Computed values

At the GGA-PBE level, Nb2O5 in Pbam shows a calculated density of 3.554 g/cm^3, an average nearest-neighbor distance of 1.855 Å, a length of lattice vector a of 5.731 Å, a lattice parameter b of 12.09 Å, a unit-cell edge length c of 3.584 Å and a smallest separation between any niobium atom and another atom of 1.800 Å. Experiment gives Nb2O5 (phase not stated) a density of 4.47 g/cm³. According to DFT-LDA, wurtzite AlSb in P63mc (-1.5% biaxial strain in the (0001) plane) has a calculated lowest direct bandgap of 1.277 eV. Experiment gives unstrained AlSb (cubic) a smallest direct gap of 2.3 eV (4.2 K, at the Γ point). At the GGA-PBE level, PtPdGe2 in P21/m, No. 11 shows an average DOS within approximately ±0.2 eV of the Fermi level of 0.260 states/eV per atom. According to optB86b-vdW, bcc Fe in Im-3m has an elastic-constant Debye temperature T_D of 505.6 K. In experiments on it, the Debye temperature is 470 K (α, bulk). At the PBE+U level, Na5Mn6O12 in P1, No. 1 shows a total magnetic moment per atom of 0.65 Bohr magnetons per atom. According to optB86b-vdW, a 2D slab of Sn2WCrS8 (remark: doubtful) has a work function of 3.87 eV. According to GGA-PBEsol, a sheet of NaBiCl4 (+2% biaxial strain in its plane) has an average nearest-neighbor distance of 2.719 Å, a vertical height h between the lowest and highest atoms of 3.039 Å, a shortest Cl nearest-neighbour distance of 2.666 Å and a longest Cl–neighbour distance in the first coordination sphere of 3.036 Å. According to MACE-MPA-0 (machine-learned potential), ordered CdS0.5Se0.5 in R3m, No. 160 has a V/N of 28.2 Å^3/atom. According to GGA-PBEsol, ZnSiN2 in P3m1 (remark: without LO-TO splitting) has an ω_max(Γ) of 1000 cm^-1. According to GGA-PBEsol, PbS2O5 in P21/c, No. 14 (+3% biaxial (001) strain at constant perpendicular cell length) has a calculated energy band gap of 3.62 eV. According to rSCAN, ZnCl2 in Pnnm, No. 58 (remark: doubtful: it includes the strain energy of another functional's geometry) has a formation energy of -1.28 eV per atom. Measurements on ZnCl2 (tetragonal) find a formation enthalpy of -415.1 kJ/mol (298 K). According to MACE-MPA-0 (machine-learned potential), KNaO in F-43m has a V/N of 19.1 Å^3/atom. According to GGA-PBE, La3ReO8 in Cmcm, No. 63 (remark: doubtful) has a m_e* of 2.54 m₀. At the PET-MAD-S 1.6 (machine-learned potential) level, ordered PbS0.25Se0.75 in Pmmm, No. 47 shows a V/N of 28.9 Å^3/atom. At the SCAN level, LaN in Fm-3m (on the lattice of TmN) shows an average DOS within approximately ±0.2 eV of the Fermi level of 0.330 states/eV per atom. At the GGA-PBE level, wurtzite InSb in P63mc, No. 186 (remark: doubtful) shows a G_VRH of 18.74 GPa, an aggregate Young's modulus Y (VRH) of 48.25 GPa, an elastic stiffness constant C11 of 64.77 GPa, an elastic stiffness constant C12 of 28.78 GPa, an elastic stiffness constant C13 of 18.95 GPa and an elastic stiffness constant C33 of 77.84 GPa. In the lab, InSb (F-43m) shows a shear modulus of 22.1 GPa (isotropic average of measured elastic constants). In the lab, InSb (zincblende, F-43m) shows a Young's modulus of 61.9 GPa (isotropic polycrystal average). According to GGA-PBEsol, NiAgAl3 in P3m1, No. 156 has a formation energy of -0.33 eV per atom. At the PET-OMat-S (machine-learned potential) level, GaAl2N2Sb in P3m1, No. 156 (remark: doubtful: the cell is unstable against strain in DFT) shows an elastic stiffness constant C11 of 181.9 GPa, an elastic stiffness constant C12 of 93.73 GPa, an elastic stiffness constant C13 of 19.77 GPa, an elastic stiffness constant C33 of 177.0 GPa and an elastic stiffness constant C44 of -35.29 GPa. At the GGA-PBEsol level, MgAl2O4 in Imma, No. 74 shows a formation energy of -3.05 eV per atom. In experiments on MgAl2O4 (spinel, Fd-3m), the formation enthalpy is -2288 kJ/mol (298 K). According to DFT-LDA, Ti3Cu2Al in Pmmn has a V/N of 14.1 Å^3/atom. At the GGA-PBE level, CsYCdSe3 in Cmcm, No. 63 shows a calculated lowest direct bandgap of 2.200 eV. As measured, it has an optical gap of 2.54 eV (for light along the 11.1 Å axis, at an unstated temperature, by optical absorption, on a single crystal). At the SevenNet-l3i5 (machine-learned potential) level, Mn2Ni4ZnSi in R-3m, No. 166 shows a V/N of 11.7 Å^3/atom. At the GGA-PBEsol level, Cs2MnCuI6 in P-3m1, No. 164 shows a total magnetic moment per atom of 0.40 Bohr magnetons per atom. At the GGA-PBEsol level, t-ZrO2 (remark: doubtful) shows a harmonic mean of the directional hole effective masses of 1.624 m₀. At the EAM (force field) level, Fe2PtNi5 in P4/mmm, No. 123 shows a V/N of 11.3 Å^3/atom. At the PW91 level, Pd2Ni2GeSi3 in Pm, No. 6 shows a calculated energy band gap of 0.00 eV. At the PET-OMat-S (machine-learned potential) level, Nb2Ti3N5 in Immm (remark: without LO-TO splitting) shows an ω_max(Γ) of 561 cm^-1. At the r²SCAN level, IrNi3Si4 in Cc, No. 9 shows a V/N of 12.6 Å^3/atom. At the DFT-LDA level, MnFeCo6 in P4/mmm (-2.4% uniaxial strain along [110], other dimensions held) (remark: doubtful) shows a strain-induced change in total energy of 10.64 meV per atom. At the DFT-LDA level, GaAlPAs in Pmm2, No. 25 (under biaxial strain of +1% in the (001) plane) shows a V/N of 21.5 Å^3/atom. At the r²SCAN level, Heusler TmAg2In shows a calculated energy band gap of 0.00 eV. According to HSE06@PBE, a 2D slab of ordered GeSe0.5Te0.5 has a calculated lowest direct bandgap of 0.991 eV.